{"compound": "trigonal Bi₃ScSb₂Se₉", "space_group": "P3m1, No. 156", "method": "vdW-DF-C09", "hole effective mass (harmonic mean over directions) [m_0]": 0.929}
{"compound": "trigonal ordered Ga₀.₅Al₀.₅Sb", "space_group": "P3m1, No. 156", "method": "hybrid DFT (HSE06)", "calculated bandgap [eV]": 0.9}
{"compound": "NbSn2PtTe8", "space_group": "P2/m", "method": "HSE06+D3(BJ)", "DOS near EF (about ±0.4 eV) [states/eV per atom]": 0.340}
{"compound": "hexagonal Cu₂Ru₃Ba", "space_group": "P6/mmm, No. 191", "method": "DFT (r2SCAN)", "bulk modulus K [GPa]": 143}
{"compound": "tetragonal CuMg₃Ba₄", "space_group": "P4/mmm, No. 123", "method": "DFT-PBEsol", "V/N [Å³/atom]": 36}
{"compound": "rhombohedral Ga₆InN₄As₃", "space_group": "R3m, No. 160", "system": "-0.5% biaxial strain parallel to (0001)", "method": "MACE-MPA-0 (machine-learned potential)", "strain energy Es [meV atom⁻¹]": 0.361, "average in-plane stress (σxx + σyy)/2 (tensile > 0) [GPa]": -0.673}
{"compound": "TaFe4Hg", "space_group": "F-43m", "system": "on the lattice of TaFe4Zn", "method": "DFT-PBEsol", "DOS near EF (about ±0.2 eV) [states/eV per atom]": 0.759, "spin polarisation near the Fermi level [%]": -13.77, "polycrystalline shear modulus in the Voigt-Reuss-Hill approximation [GPa]": 124.3, "isotropic Young's modulus in the Voigt–Reuss–Hill (VRH) scheme [GPa]": 325.8, "elastic modulus C11 [GPa]": 436.4, "elastic modulus C12 [GPa]": 212.6}
{"compound": "MnFeCo2Ni4", "space_group": "Pmm2", "system": "-4.5% biaxial strain in the (001) plane", "method": "DFT (LDA)", "magnetization M [μB/atom]": 1.3}
{"compound": "tetragonal CoW₅Nb₄", "space_group": "P4/mmm, No. 123", "method": "PET-OMat-S (machine-learned potential)", "ΔEf [eV per atom]": 0.1}
{"compound": "orthorhombic Al₂ScLaO₆", "space_group": "Imm2, No. 44", "system": "-0.8% biaxial strain parallel to (001)", "method": "DFT-PBEsol", "hole effective mass (harmonic mean over directions) [m_0]": 1.056, "strain energy Es [meV atom⁻¹]": 1.734, "average in-plane stress (σxx + σyy)/2 (tensile > 0) [GPa]": -3.107}
{"compound": "NbCr3Al2C2", "space_group": "P3m1", "system": "-3% biaxial strain in the (0001) plane", "method": "HISS", "V/N [Å³/atom]": 11}
{"compound": "rhombohedral Ga₂Sc₃Y₃N₈", "space_group": "R3m, No. 160", "method": "DFT-PBEsol", "remark": "without LO-TO splitting", "ω_max(Γ) [1/cm]": 618}
{"compound": "monoclinic C₅H₈F₄N₂O", "space_group": "C2/c, No. 15", "system": "at 0.5 GPa", "method": "mBEEF", "calculated bandgap [eV]": 5.0}
{"compound": "cubic silver orthoarsenate (Ag₃AsO₄)", "space_group": "P4̄3n, No. 218", "system": "at 8 GPa", "method": "hybrid DFT (HSE06)", "remark": "doubtful", "calculated bandgap [eV]": 1.1, "measured": "Ag3AsO4 (P-43n) at ambient pressure: band gap 1.55 eV (powder, diffuse reflectance)"}
{"compound": "tetragonal Mn₂NbHf", "space_group": "P4/mmm, No. 123", "method": "DFT (r2SCAN)", "DOS near EF (about ±0.2 eV) [states/eV per atom]": 1.161, "⟨vF⟩ [10⁵ m/s]": 3.827, "spin polarisation near the Fermi level [%]": -33.94, "maximum spin magnetic moment on a single atom [Bohr magnetons]": 2.586}
{"compound": "trigonal Cu₂Ni₃Ru", "space_group": "P3m1, No. 156", "method": "PET-OMat-S (machine-learned potential)", "V/N [Å³/atom]": 12}
{"compound": "monoclinic Ca₅B₃O₉F", "space_group": "Cm, No. 8", "method": "DFT (r2SCAN)", "electron effective mass [m_0]": 0.59}
{"compound": "orthorhombic MgK₂I₄", "space_group": "Cmmm, No. 65", "method": "r2SCAN0", "calculated smallest direct gap [eV]": 5.295}
{"compound": "cubic perovskite silver tantalate", "system": "using the KTaO₃ cell parameters", "method": "DFT (r2SCAN)", "hole effective mass (harmonic mean over directions) [m_0]": 1.637, "polycrystalline shear modulus in the Voigt-Reuss-Hill approximation [GPa]": 96.76, "isotropic Young's modulus in the Voigt–Reuss–Hill (VRH) scheme [GPa]": 250.6, "elastic modulus C11 [GPa]": 416.1, "elastic modulus C12 [GPa]": 97.10}
{"compound": "orthorhombic GaAl₄NP₄", "space_group": "Imm2, No. 44", "system": "uniaxial [001] strain of +2%", "method": "DFT-PBEsol", "hole effective mass (harmonic mean over directions) [m_0]": 0.423, "strain energy Es [meV atom⁻¹]": 1.877, "longitudinal stress in uniaxial tension (+) or compression (−) [GPa]": 1.745}
{"compound": "monoclinic CuAuK₂Se₂", "space_group": "C2/m, No. 12", "system": "+1.5% biaxial strain parallel to (010)", "method": "hybrid DFT (HSE06)", "first-shell K bond distance (max.) [Å]": 3.670, "strain perpendicular to the (010) plane [%]": -0.925}
{"compound": "hexagonal Mn₂Ge", "space_group": "P6₃/mmc, No. 194", "system": "+0.75% biaxial strain parallel to (0001)", "method": "MS2", "magnetization M [μB/atom]": 1.2}
{"compound": "hexagonal InRhCe", "space_group": "P6̄2m, No. 189", "system": "+1.5% biaxial strain parallel to (0001)", "method": "rSCAN", "DOS near EF (about ±0.2 eV) [states/eV per atom]": 1.332}
{"compound": "cubic Mn₃LaO₄", "space_group": "Pm3̄n, No. 223", "method": "DFT-PBEsol", "elastic modulus C44 [GPa]": 90.47, "maximum spin magnetic moment on a single atom [Bohr magnetons]": 2.887, "VRH Poisson's ratio": 0.260, "polycrystalline longitudinal sound velocity [km s⁻¹]": 5.546, "polycrystalline transverse sound velocity [km s⁻¹]": 3.159, "Debye temperature from elastic constants [K]": 463.3}